crystal & symmetry & method & remark & result & expt. \\
\hline
Cu3V2Sb4 & P63/mmc, #194 & r2SCAN & - & maximum local moment m_max 1.38 μB; spontaneous magnetization 0.00 T; spin polarization ratio at the Fermi energy (absolute value) 0.00 %; min(E_non-FM) − E_FM -56 meV per magnetic atom & - \\
Ga4Mn & Im-3m, #229 & r2SCAN & - & maximum local moment m_max 1.90 μB; spontaneous magnetization 0.00 T; spin polarization ratio at the Fermi energy (absolute value) 0.00 %; min(E_non-FM) − E_FM -148 meV per magnetic atom & ordered moment = 0.8 μB (for Mn, at 1.5 K, by neutron powder diffraction, on a polycrystal) \\
CeAsS & Pnma, #62 & r2SCAN & the magnetic order is undecided & maximum local moment m_max 0.93 μB; spontaneous magnetization 0.00 T; spin polarization ratio at the Fermi energy (absolute value) 0.00 % & - \\
Ba6Ru3O14 & P3 & r2SCAN & - & maximum local moment m_max 1.55 μB; spontaneous magnetization 0.00 T; spin polarization ratio at the Fermi energy (absolute value) 100 %; min(E_non-FM) − E_FM -6 meV per magnetic atom & - \\
Sn3AgCe5 & P63/mcm, #193 & r²SCAN+rVV10 & - & maximum local moment m_max 1.34 μB; spontaneous magnetization 0.31 T; spin polarization ratio at the Fermi energy (absolute value) 93 %; min(E_non-FM) − E_FM 25 meV per magnetic atom & - \\
W17MnSe36 & Amm2, #38 & r²SCAN+rVV10 & the magnetic order is undecided & maximum local moment m_max 2.38 μB; spontaneous magnetization 0.01 T; min(E_non-FM) − E_FM 0.0 meV per magnetic atom & - \\
ZrZn15Sn16Sb16P16 & P1 & r²SCAN+rVV10 & the magnetic order is undecided & maximum local moment m_max 0.58 μB; spontaneous magnetization 0.00 T; spin polarization ratio at the Fermi energy (absolute value) 0.00 %; min(E_non-FM) − E_FM -4 meV per magnetic atom & - \\
Ca24Co5CrO36 & P-3 & r²SCAN+U & the magnetic order is undecided & maximum local moment m_max 1.66 μB; spontaneous magnetization 0.04 T; min(E_non-FM) − E_FM 0.0 meV per magnetic atom & - \\
FeLi2KO3 & Cmcm, #63 & r²SCAN+U & - & maximum local moment m_max 3.65 μB; spontaneous magnetization 0.00 T; min(E_non-FM) − E_FM -157 meV per magnetic atom & - \\
W4Gd2O15 & P-1, #2 & r2SCAN & the magnetic order is undecided & maximum local moment m_max 6.88 μB; spontaneous magnetization 0.00 T; min(E_non-FM) − E_FM 0.0 meV per magnetic atom & - \\
W7Zr24FeN48 & Cm, #8 & r2SCAN & the magnetic order is undecided & maximum local moment m_max 1.35 μB; spontaneous magnetization 0.02 T; min(E_non-FM) − E_FM 0.0 meV per magnetic atom & - \\
USbSe4 & P21/m & r²SCAN+rVV10 & the magnetic order is undecided & maximum local moment m_max 1.61 μB; spontaneous magnetization 0.00 T; spin polarization ratio at the Fermi energy (absolute value) 0.00 %; min(E_non-FM) − E_FM -2 meV per magnetic atom & - \\
Tl2Nd5Te2 & Cmce, #64 & r²SCAN+rVV10 & 4f moments left out & maximum local moment m_max 0.33 μB; spontaneous magnetization 0.12 T; spin polarization ratio at the Fermi energy (absolute value) 67 %; min(E_non-FM) − E_FM 7 meV per magnetic atom & - \\
Ba4MnRe2O12 & R-3m & r2SCAN & - & maximum local moment m_max 4.12 μB; spontaneous magnetization 0.00 T; min(E_non-FM) − E_FM -9 meV per magnetic atom & - \\
In15VSe16S8 & Cm & r²SCAN+rVV10 & the magnetic order is undecided & maximum local moment m_max 1.66 μB; spontaneous magnetization 0.02 T; min(E_non-FM) − E_FM 0.0 meV per magnetic atom & - \\
LaCa7F16 & Fm-3m, #225 & PBE0 & the magnetic order is undecided & maximum local moment m_max 0.19 μB; spontaneous magnetization 0.00 T; min(E_non-FM) − E_FM -1 meV per magnetic atom & - \\
CaLaFeWO6 & P21 & r²SCAN+U & - & maximum local moment m_max 3.45 μB; spontaneous magnetization 0.00 T; min(E_non-FM) − E_FM -32 meV per magnetic atom & - \\
MnPr2N3 & Immm, #71 & r²SCAN+rVV10 & 4f moments left out & maximum local moment m_max 2.87 μB; spontaneous magnetization 0.00 T; spin polarization ratio at the Fermi energy (absolute value) 0.00 %; min(E_non-FM) − E_FM -177 meV per magnetic atom & - \\
Ni3PrGe2 & C2/m, #12 & r2SCAN & 4f moments left out; the magnetic order is undecided & maximum local moment m_max 0.41 μB; spontaneous magnetization 0.06 T; spin polarization ratio at the Fermi energy (absolute value) 0.00 %; min(E_non-FM) − E_FM 0.0 meV per magnetic atom & - \\
FeSc35Sb18P18 & P3m1, #156 & r2SCAN & the magnetic order is undecided & maximum local moment m_max 3.25 μB; spontaneous magnetization 0.03 T; spin polarization ratio at the Fermi energy (absolute value) 1 %; min(E_non-FM) − E_FM 3 meV per magnetic atom & - \\
Al8Co2Mn & Cmmm, #65 & r2SCAN & - & maximum local moment m_max 2.68 μB; spontaneous magnetization 0.19 T; spin polarization ratio at the Fermi energy (absolute value) 10 %; min(E_non-FM) − E_FM 7 meV per magnetic atom & - \\
MnFe14Si & Cmmm & r2SCAN & - & maximum local moment m_max 2.96 μB; spontaneous magnetization 2.41 T; spin polarization ratio at the Fermi energy (absolute value) 44 %; min(E_non-FM) − E_FM 11 meV per magnetic atom & - \\
Rh2NiHf & P4/mmm, #123 & r2SCAN & - & maximum local moment m_max 0.64 μB; spontaneous magnetization 0.20 T; spin polarization ratio at the Fermi energy (absolute value) 1 %; min(E_non-FM) − E_FM 19 meV per magnetic atom & - \\
IrYBa2O6 & Fm-3m, #225 & r2SCAN & - & maximum local moment m_max 0.85 μB; spontaneous magnetization 0.16 T; spin polarization ratio at the Fermi energy (absolute value) 100 %; min(E_non-FM) − E_FM 45 meV per magnetic atom & - \\